formula  symmetry  functional  net spin moment [μB/atom]  experimental value
Zr$_5$Nb$_3$Cd$_2$Al$_4$  Pm, #6  r²SCAN  0.0  -
scheelite LaNbO$_4$  -  r²SCAN  0.0  -
KCo2S2  I4/mmm  GGA-PBE  0.4  -
UBC  Pnma, #62  r²SCAN  0.0  -
hexagonal Laves phase HfFe$_2$  -  r²SCAN  1.2  HfFe2 (Fd-3m): saturation moment per atom = 1.12 μB (4.2 K, saturation magnetization)
LuCrF$_6$  Fm$\bar{3}$m, #225  r2SCAN+U  0.0  -
Nb$_5$Si$_2$B  Fmmm, #69  GGA-PBE  0.0  -
CuCrO(PO$_4$)  C2/c, #15  r2SCANh  0.2  -